Calculated properties

| Crystal | Symmetry | System | Method | Result | experiment |
|---|---|---|---|---|---|
| pyrite FeS2 | Pa-3 | on the r2SCAN structure | G0W0 from PBE | computed E_g^dir 0.82 eV | - |
| monoclinic Pb2VO2(SeO3)2Cl | P21 | on the r2SCAN structure | G0W0 from PBE | computed E_g^dir 3.16 eV | - |
| tetragonal LaMoO4 | I41/a | - | GW (G0W0 from r2SCAN) | computed E_g^dir 1.21 eV; computed electronic band gap E_g with SOC included 1.15 eV; separation of the spin-resolved conduction band edges E_c↑ and E_c↓ 0.20 eV; Z factor at the valence band edge 0.63; Z factor at the conduction band edge 0.63 | - |
| chalcopyrite CuGaS2 | I-42d | on the r2SCAN structure | G0W0 from HSE06 | computed E_g^dir 2.51 eV | band gap = 2.43 eV |
| trigonal PbB2O3F2 | P31m | - | GW (G0W0 from r2SCAN) | computed E_g^dir 8.39 eV; Z factor at the valence band edge 0.82; computed electronic band gap E_g with SOC included 7.57 eV; computed direct band gap with SOC 7.71 eV | - |
| tetragonal BaLa2CoS5 | I4/mcm | - | hybrid DFT (HSE06) | computed E_g^dir 2.50 eV | - |
| tetragonal AgCuZnSiTe4 | I-4 | - | GW (G0W0 from r2SCAN) | computed E_g^dir 1.07 eV; computed electronic band gap E_g with SOC included 0.89 eV; computed direct band gap with SOC 0.89 eV | - |
| wurtz-stannite Cu2MgSiS4 | - | - | GW (G0W0 from r2SCAN) | computed E_g^dir 3.23 eV; computed electronic band gap E_g with SOC included 3.22 eV; computed direct band gap with SOC 3.22 eV | band gap = 3.2 eV (orthorhombic) |
| monoclinic K2N2F | C2/m | - | hybrid DFT (HSE06) | computed E_g^dir 1.63 eV | - |
| triclinic Ag3CoF7 | P1 | - | hybrid DFT (HSE06) | computed E_g^dir 1.30 eV | - |
| perovskite LaScO3 | - | on the r2SCAN structure | G0W0 from PBE | computed E_g^dir 6.28 eV | band gap = 6.0 eV (onset of optical conductivity) |
| double perovskite LiLa2NbO6 | - | - | GW (G0W0 from r2SCAN) | computed E_g^dir 5.53 eV; computed electronic band gap E_g with SOC included 5.43 eV; computed direct band gap with SOC 5.52 eV | - |